DFT results

Task: estimate the GW (G0W0 from PBE) result for CSiO4 (space group F-43m).
Answer: computed energy gap 8.40 eV

Q: What does PET-OMat-S (machine-learned potential) give for Sc4InAl3N8 (space group No. 12)?
A: The polycrystalline shear modulus in the Voigt-Reuss-Hill approximation is 132.9 GPa and the modulus of elasticity (Hill average) is 326.1 GPa.

Task: estimate the GGA-PBEsol result for a sheet of Si3C5 (-1.6% biaxial strain in its plane) (remark: doubtful).
Answer: electron affinity χ 4.42 eV

Q: What does PBE+D3(BJ) give for W3MoSe8 (space group P-6m2) (+0.5% biaxial strain in the (0001) plane)?
A: The a-axis lattice constant is 3.296 Å, the unit-cell parameter c is 25.50 Å, the density ρ is 8.853 g/cm³, the mean nearest-neighbour distance is 2.537 Å, the shortest bond length from Se to its first coordination sphere is 2.531 Å and the longest Se–neighbour distance in the first coordination sphere is 2.539 Å.

Task: estimate the GGA-PBEsol result for hexagonal close-packed magnesium metal (+1% biaxial strain in the (0001) plane).
Answer: atomic volume 22.8 A^3/atom
As measured, unstrained Mg (P63/mmc) has a volume of 23.79 Å³/atom (diffraction).

Task: estimate the PBE0 result for Bi3Sb5 (space group R3m) (remark: doubtful: the step to a band edge, which was taken from another method's bands, may not hold here).
Answer: computed min. direct gap 1.017 eV

Q: What does PET-MAD-S 1.6 (machine-learned potential) give for Cd2SeTe (space group No. 156) (+1.5% biaxial strain in the (0001) plane) (remark: without LO-TO splitting)?
A: The ω_max(Γ) is 166 1/cm.

Q: What does rev-vdW-DF2 give for h-boron nitride (space group No. 194) (-2.4% uniaxial strain along [11-20])?
A: The a-axis lattice constant is 2.507 Å, the unit-cell parameter c is 6.574 Å, the density ρ is 2.338 g/cm³, the mean nearest-neighbour distance is 1.431 Å, the shortest bond length from B to its first coordination sphere is 1.431 Å and the longest B–neighbour distance in the first coordination sphere is 1.449 Å.
Experiment gives unstrained BN (hexagonal (B12), P63/mmc) a = 2.51, c = 6.7 Å. Experiment gives unstrained BN (hexagonal (h-BN), P63/mmc) a density of 2.18 g/cm³.

Q: What does LDA give for HfSSe (space group P2/m) (+1% uniaxial strain along [001])?
A: The computed min. direct gap is 0.569 eV.

Q: What does GGA-PBEsol give for MgCd2Zn3O6 (space group No. 146)?
A: The effective mass of electrons is 0.11 mₑ.

Task: estimate the PET-OMat-S (machine-learned potential) result for Rb4CrPtF12 (space group R-3m).
Answer: elastic tensor component C44 6.04 GPa

Task: estimate the GW (G0W0 from PBE) result for zincblende SiGe (space group No. 216).
Answer: computed energy gap 1.02 eV
In the lab, Si0.5Ge0.5 (alloy, amorphous) shows an optical gap of 1.45 eV (film, hydrogenated a-Si,Ge:H, about 50 at.% Ge, glow discharge, Tauc plot).

Task: estimate the PBE+D3 result for Mg2PbSbBr3 (space group No. 123) (remark: doubtful: it includes the strain energy of another functional's geometry).
Answer: formation energy per atom -0.93 eV/atom

Task: estimate the GLLB-SC result for calcium dioxide (space group No. 139) (on the lattice of SrO2).
Answer: effective mass of electrons 1.27 mₑ

Q: What does GGA-PBE give for Y6AlN7 (space group No. 12)?
A: The harmonic average of the effective mass of holes over crystal directions is 0.396 mₑ.

Q: What does r²SCAN give for NiAs-type titanium monoarsenide (+1.6% biaxial strain in the (0001) plane) (remark: without LO-TO splitting)?
A: The ω_max(Γ) is 263 1/cm.